Compound  Space group  System  experiment  Theory  Remark  Result
InSbSSe2  #156  +1.5% shear deformation between [11-20] and [1-100]  -  LAK  -  calculated energy gap 0.89 eV
WTi2Al  #131  -  -  PET-OMAD-S (machine-learned potential)  -  elastic constant C44 45.08 GPa; νH 0.314; longitudinal acoustic velocity (polycrystalline average) 5.330 km s⁻¹; transverse elastic wave velocity in the polycrystal 2.774 km s⁻¹; elastic-constant Debye temperature TD 369.9 K
BaSrBi2B2S8  Cm  -  -  LDA  -  volume 22.2 Å³/atom
C15 Laves phase TaV2  -  -1.6% isotropic strain within the (111) plane  -  HSE06  -  density of electronic states g(E) within roughly 0.2 eV on either side of the Fermi level 1.038 states/eV per atom; E_strained − E_unstrained 2.397 meV per atom; half-trace of the in-plane stress tensor (compression negative) -3.091 GPa
NiAg3In2  #10  -  -  r²SCAN+rVV10  -  heat of formation 0.01 eV per atom
Mg2Y2Ag3Au  #107  -  -  PBEsol  -  bulk elastic modulus 73 GPa
Co2Sn3  P-3m1  on the lattice of Co2In3  -  PBEsol  without LO-TO splitting  maximum zone-center phonon frequency (no LO-TO splitting) 216 cm^-1
Y2Pt2Cu  #71  -  -  PBEsol  doubtful: the average over energy may be far from the value at the Fermi level itself, and can even change the other way  density of electronic states g(E) within roughly 0.2 eV on either side of the Fermi level 0.554 states/eV per atom
RbMg4P2Sb  P4/mmm  on the lattice of RbMg4P2As  -  MVS  -  calculated energy gap 1.49 eV
orthorhombic NiSi  #62  -  volume 12.15 Å³/atom (diffraction)  PBEsol  -  volume 11.8 Å³/atom
Ta2VMoC4  #160  -  -  HSE06  -  density of electronic states g(E) within roughly 0.2 eV on either side of the Fermi level 0.266 states/eV per atom
RbCdSbCl6  #149  -  -  OFR2  doubtful  orientationally averaged effective hole mass (harmonic average) 7.877 m_e
MgHg2ZnTe4  #115  using the CdHg2ZnTe4 cell parameters  -  r²SCAN  -  lowest zone-centre optic mode frequency (negative when imaginary) 23.10 cm^-1
Zr2AuAs4  #115  using the Zr2CuAs4 cell parameters  -  r²SCAN  -  average nearest-neighbor distance ⟨dNN⟩ 2.638 Å; mean distance d_avg of the 4 nearest atoms from the Au site 2.522 Å
ZnCd5Se6  #5  -  -  r²SCAN  -  heat of formation -0.67 eV per atom
LaRu2GeP  #107  -  -  PET-OMat-S (machine-learned potential)  -  heat of formation -0.88 eV per atom